DFT results

Q: What does BEEF-vdW give for InAlAsSb (Pmm2) (+2.4% uniaxial strain along [010])?
A: The strain energy per atom is 3.619 meV/atom and the tension-positive uniaxial stress is 1.586 GPa.

Task: estimate the r²SCAN+SOC result for TiZrHfN2 (R3m, no. 160).
Answer: volume per atom 13.2 Å³ per atom

Q: What does AM05 give for Sn2WZrSe3S5 (P1, no. 1) (remark: doubtful: it includes the strain energy of another functional's geometry)?
A: The mixing energy relative to ZrWSn2S8 and ZrWSn2Se8 in the C2/m structure is -11.26 meV/atom.

Task: estimate the r²SCAN result for CrAuS2 (R-3m, no. 166) ((10-10)-plane biaxial strain: +2%).
Answer: total magnetic moment per atom 0.00 Bohr magnetons per atom

Q: What does HSE06 give for In2HgSrGe (I4mm, no. 107) ((110)-plane biaxial strain: -0.8%) (remark: doubtful)?
A: The average DOS within approximately ±0.2 eV of the Fermi level is 0.223 states/eV per atom.

Q: What does HSE06 give for W3Fe5 (P4/mmm) (at 4.5 GPa)?
A: The calculated band gap is 0.00 eV.

Task: estimate the PET-OMat-S (machine-learned potential) result for TiVN (P4/mmm).
Answer: C44 65.81 GPa, νH 0.316, polycrystalline longitudinal elastic wave velocity vl 7.817 km/s, vt (polycrystal) 4.051 km/s and Debye temperature (elastic) 596.8 K

Q: What does PBEsol give for Pb2MgS2Se (Immm, no. 71)?
A: The vt (polycrystal) is 1.941 km/s and the Debye temperature (elastic) is 224.7 K.

Task: estimate the PBEsol result for YLaO2Te (I4mm, no. 107).
Answer: lattice parameter a 3.983 Å, c-axis length 12.66 Å, calculated density 6.404 g/cc and average nearest-neighbor distance ⟨dNN⟩ 2.505 Å

Task: estimate the AM05 result for rocksalt ZrN (Fm-3m, no. 225) ((111)-plane biaxial strain: -2.4%) (remark: without LO-TO splitting).
Answer: ω_max(Γ) 526 1/cm

Q: What does PBEsol give for Pb5Te3SSe (Cm, no. 8)?
A: The volume per atom is 30.7 Å³ per atom.

Task: estimate the PBEsol result for Pt8Ta3Hf (Immm, no. 71) (remark: doubtful: the cell and its end members may not have kept one structure).
Answer: mixing energy relative to HfPt2 and TaPt2 in the I4/mmm structure -12.71 meV/atom

Task: estimate the PET-OMAD-S (machine-learned potential) result for scheelite-type W2BiNaO8 (I-4, no. 82) (remark: without LO-TO splitting).
Answer: ω_max(Γ) 889 1/cm
In experiments on W2BiNaO8 (alloy, I41/a), the highest zone-centre phonon is 910 cm⁻¹ (Raman).

Q: What does AM05 give for AgSrO2 (P4/mmm, no. 123) (remark: doubtful: it includes the strain energy of another functional's geometry)?
A: The ΔHf is -1.58 eV atom⁻¹.

Task: estimate the optB88-vdW result for NbTi4ZrN6 (P3m1, no. 156).
Answer: average DOS within approximately ±0.4 eV of the Fermi level 0.440 states/eV per atom

Q: What does HLE17 give for PdNO2Br6 (Cmmm, no. 65) (at 1.5 GPa)?
A: The average DOS within approximately ±0.2 eV of the Fermi level is 1.204 states/eV per atom.

Q: What does PET-OMat-S+D3(BJ) (machine-learned potential) give for SnAg2BaS2Se2 (C2, no. 5) (ε_biax = +2% in the (001) plane, all other strains zero) (remark: without LO-TO splitting)?
A: The ω_max(Γ) is 321 1/cm.

Q: What does MS2 give for NaRbS (P-6m2, no. 187)?
A: The volume per atom is 29.6 Å³ per atom.
When NaRbS (P4/nmm) is measured, the volume is 27.78 Å³/atom (diffraction).

Task: estimate the PBEsol+D4 result for AuCu2PSe4 (I-42m).
Answer: volume per atom 20.7 Å³ per atom

Task: estimate the PET-OMAD-S (machine-learned potential) result for ordered Ga0.5Al0.5Sb (P3m1, no. 156).
Answer: K0 49 GPa

Q: What does r²SCAN give for Lu2O2S (P6_3/mmc, no. 194)?
A: The ΔHf is -3.48 eV atom⁻¹.

Q: What does PBEsol give for NbLaO4 (I4_1/a, no. 88) ((001)-plane biaxial strain: -0.8%)?
A: The softest optical mode frequency at q = 0 (negative if unstable) is 71.78 1/cm, the mean electronic dielectric constant ε∞ is 4.780, the zero-frequency electronic refractive index (directional average) is 2.186 and the double refraction (ne − no) is -0.043.
In the lab, unstrained NbLaO4 (C2/c) shows a refractive index of 2.105 (at 589 nm, middle principal value).

Q: What does PBEsol give for BiAg5F8 (C2/m, no. 12) (remark: without LO-TO splitting)?
A: The ω_max(Γ) is 398 1/cm.

Q: What does HSE06 give for Cd2MgSe2Te (Cmc2_1, no. 36) (at the lattice parameters of MgZn2Se2Te)?
A: The calculated direct gap Eg,dir is 1.818 eV.

Task: estimate the SCAN result for W2TiN3 (R32, no. 155) (remark: doubtful: it includes the strain energy of another functional's geometry).
Answer: ΔHf -0.87 eV atom⁻¹

Task: estimate the LDA result for cubic PbF2.
Answer: volume per atom 16.3 Å³ per atom
In the lab, PbF2 (Fm-3m) shows a volume of 17.38 Å³/atom (diffraction).

Q: What does r²SCAN+D3(BJ)-ATM give for GeO2 (C2)?
A: The mean electronic dielectric constant ε∞ is 2.606 and the zero-frequency electronic refractive index (directional average) is 1.614.
In the lab, GeO2 (P42/mnm) shows an electronic permittivity of 4.1 (in the basal plane). In the lab, GeO2 (amorphous) shows a refractive index of 1.6176 (at 486 nm).

Task: estimate the PBEsol+D3(BJ) result for BSe (R-3m, no. 166) (remark: without LO-TO splitting).
Answer: ω_max(Γ) 1060 1/cm

Task: estimate the r²SCAN result for Mg3Pd2In (P4/mmm).
Answer: volume per atom 17.9 Å³ per atom

Task: estimate the r²SCAN result for Cu2YLaO4 (P-3m1, no. 164).
Answer: softest optical mode frequency at q = 0 (negative if unstable) 33.51 1/cm, mean electronic dielectric constant ε∞ 4.625, zero-frequency electronic refractive index (directional average) 2.151 and double refraction (ne − no) -0.140

Q: What does PET-OMat-S (machine-learned potential) give for B4Al2PSb5 (P3m1, no. 156)?
A: The C44 is 42.46 GPa, the νH is 0.238, the calculated Vickers hardness (empirical relation) is 7.656 GPa, the polycrystalline longitudinal elastic wave velocity vl is 5.442 km/s, the vt (polycrystal) is 3.190 km/s and the Debye temperature (elastic) is 384.9 K.

Q: What does rVV10 give for SnHf2S4Se2 (P-3m1, no. 164)?
A: The C13 is 11.44 GPa, the C33 is 38.94 GPa, the C44 is 7.64 GPa and the νH is 0.258.